{"compound": "Ca4IrO6", "space_group": "R-3c", "system": "Ge_O center, 1 of 24 replaced", "method": "r2SCAN+rVV10", "remark": "doubtful: it includes the strain energy of another functional's geometry", "substitutional energy [eV]": 5.72}
{"compound": "Ir3B2", "space_group": "Fdd2", "system": "neutral V_Ir center (site 1 of 2), B-rich limit, 30-atom supercell", "method": "r2SCAN+SOC", "remark": "doubtful: it includes the strain energy of another functional's geometry", "formation enthalpy [eV]": 1.33}
{"compound": "Fe5Si", "space_group": "P-3m1", "system": "(10-10)-oriented surface, 13.6 Å thick layer", "method": "LDA", "net magnetic moment μ [μ_B/atom]": 1.66}
{"compound": "Mg4Pd3In", "space_group": "P4/mmm", "system": "neutral Mg_In center, 32 atoms per supercell", "method": "HSE06", "electronic density of states near the Fermi level (within about 0.4 eV) [states/eV per atom]": 0.293}
{"compound": "Ta3Ti2C5", "space_group": "R-3m", "system": "neutral Ta_Ti center, 40-atom supercell, referenced to the pure elements", "method": "r2SCAN", "formation enthalpy [eV]": 0.43}
{"compound": "AgP2BiS6", "space_group": "P-1", "system": "Se_S center (site 2 of 6), 1 of 24 replaced", "method": "r2SCAN", "substitutional energy [eV]": 0.23}
{"compound": "VH4O2ICl", "space_group": "Cm", "method": "PBEsol", "remark": "not the ground state", "density ρ [g/cm3]": 3.197, "mean distance to the closest neighbouring atom [angstrom]": 1.429, "a-axis lattice constant [angstrom]": 7.556, "lattice parameter b [angstrom]": 9.106, "lattice constant c [angstrom]": 3.822, "lattice angle β of the conventional cell [degrees]": 100.0}
{"compound": "ordered Cd0.75Hg0.25S", "space_group": "P-43m", "system": "Ag_Cd center, 1 of 12 replaced", "method": "SOGGA", "theoretical maximum gap around the Fermi energy [eV]": 0.497, "theoretical E_LUMO − E_HOMO [eV]": 0.000}
{"compound": "YHfN2", "space_group": "R-3m", "system": "(11-20)-oriented surface, 9.8 Å thick layer", "method": "HSE06", "remark": "doubtful: it includes the strain energy of another functional's geometry", "E_surf [J/m^2]": 2.66}
{"compound": "Ti2Ag", "space_group": "I4/mmm", "system": "(100)-oriented surface, 7.3 Å thick layer", "method": "HSE06", "work function Φ [eV]": 3.36}
{"compound": "Pt2Si", "space_group": "P31m", "system": "Cr substituting for Si (9-fold site), 1 in 9", "method": "MS0", "electronic density of states near the Fermi level (within about 0.4 eV) [states/eV per atom]": 0.287, "spin polarisation in the vicinity of the Fermi level [%]": 18.58, "total spin moment per cell [Bohr magnetons]": 2.814, "largest local magnetic moment (spin contribution) [Bohr magnetons]": 2.616}
{"compound": "RbBeF3", "space_group": "P212121", "system": "(001)-oriented surface, 12.5 Å thick layer", "method": "PBEsol", "theoretical band gap Eg [eV]": 6.58}
{"compound": "NbVC", "space_group": "C2/m", "system": "(010)-oriented surface, 7.5 Å thick layer", "method": "r2SCAN+D3(BJ)-ATM", "electronic density of states near the Fermi level (within about 0.2 eV) [states/eV per atom]": 0.635}
{"compound": "Rb2NaLaF6", "space_group": "I4/m", "system": "(100) surface, 6.3 Å film", "method": "PET-MAD-S 1.6 (machine-learned potential)", "E_surf [J/m^2]": 0.37}
{"compound": "Heusler-type Mn3Si", "system": "Li_Si center, 1 of 8 replaced", "method": "PBEsol", "remark": "doubtful", "electronic density of states near the Fermi level (within about 0.4 eV) [states/eV per atom]": 0.957, "spin polarisation in the vicinity of the Fermi level [%]": 68.16, "total spin moment per cell [Bohr magnetons]": 5.378, "largest local magnetic moment (spin contribution) [Bohr magnetons]": 2.348}
{"compound": "PuI3", "space_group": "Cmcm", "method": "rVV10", "a-axis lattice constant [angstrom]": 4.264, "lattice parameter b [angstrom]": 14.10, "lattice constant c [angstrom]": 10.04, "density ρ [g/cm3]": 6.873, "mean distance to the closest neighbouring atom [angstrom]": 3.200, "average layer spacing d_avg [angstrom]": 7.050, "measured": "a = 4.33 Å (powder, Debye-Scherrer X-ray diffraction, on the paper's own axes), density = 6.92 g/cm³ (orthorhombic, 293 K)"}
{"compound": "La3CuAl3Si2", "space_group": "P31m", "system": "Ga_Si center, 1 of 6 replaced", "method": "HSE06", "substitutional energy [eV]": 0.20}
{"compound": "ScNi2B2C", "space_group": "I4/mmm", "system": "(100)-oriented surface, 10.0 Å thick layer", "method": "vdW-DF3-opt2", "electronic density of states near the Fermi level (within about 0.2 eV) [states/eV per atom]": 0.519}
{"compound": "MnFe", "space_group": "P-6m2", "system": "(11-20)-oriented surface, 8.5 Å thick layer", "method": "r2SCAN", "net magnetic moment μ [μ_B/atom]": 2.89}
{"compound": "ordered Rb0.5K2.5P", "space_group": "P3m1", "system": "Te_P center (next to 8 K and 3 Rb), 1 of 6 replaced", "method": "HSE06", "theoretical maximum gap around the Fermi energy [eV]": 0.501, "theoretical E_LUMO − E_HOMO [eV]": 0.000}
{"compound": "MgLu2Ge2", "space_group": "P4/mbm", "method": "optB88-vdW", "electronic density of states near the Fermi level (within about 0.2 eV) [states/eV per atom]": 0.266}
{"compound": "CaCdOS", "space_group": "Pmm2", "method": "PBEsol", "heat of formation [eV atom⁻¹]": -1.67}
{"compound": "BaUO4", "space_group": "Pbcm", "system": "Pb substituting for Ba, 1 in 4", "method": "PBEsol", "substitutional energy [eV]": 4.45}
{"compound": "ordered GaAs0.5Sb0.5", "space_group": "P1", "system": "Sn_As center (site 2 of 2), 1 of 8 replaced", "method": "r2SCAN+D3(BJ)-ATM", "substitutional energy [eV]": 1.37}
{"compound": "MgSc2Br6", "space_group": "C2/m", "system": "nanosheet, N = 2 layers", "method": "optB88-vdW", "work function Φ [eV]": 4.08}
{"compound": "V3Ga2", "space_group": "P4/mbm", "system": "(100)-oriented surface, 9.8 Å thick layer", "method": "HISS", "remark": "doubtful: it includes the strain energy of another functional's geometry", "E_surf [J/m^2]": 2.71}
{"compound": "wolframite-type MgMoO4", "system": "Sn_Mg center, 1 of 4 replaced", "method": "r2SCAN", "a-axis lattice constant [angstrom]": 4.721, "lattice parameter b [angstrom]": 5.676, "lattice constant c [angstrom]": 4.976, "mean distance between the dopant and its 6 nearest neighbours [angstrom]": 2.099, "relative change in volume per atom [%]": 2.079}
{"compound": "LaCuIrGe2", "space_group": "I-4m2", "method": "rev-vdW-DF2", "remark": "doubtful: it includes the strain energy of another functional's geometry", "heat of formation [eV atom⁻¹]": -0.51}
{"compound": "KAuS2", "space_group": "P4/mbm", "method": "r2SCAN", "atomic volume [Å3/atom]": 24.8}
{"compound": "LiH3Si2O6", "space_group": "Fdd2", "method": "AK13", "electron effective mass [m0]": 0.68}
{"compound": "MoSi3C4", "space_group": "Pmm2", "method": "r2SCAN", "a-axis lattice constant [angstrom]": 3.048, "lattice parameter b [angstrom]": 6.365, "lattice constant c [angstrom]": 4.537}
{"compound": "Fe2Co2Pd", "system": "(101) film, about 11 Å thick (on the ordered crystal's own axes), with Pt for the outermost Co", "method": "LDA", "remark": "doubtful: the cells may differ in a second way, such as a distortion that only some of them made, so their differences needn't come from the stated change", "work function Φ [eV]": 4.98}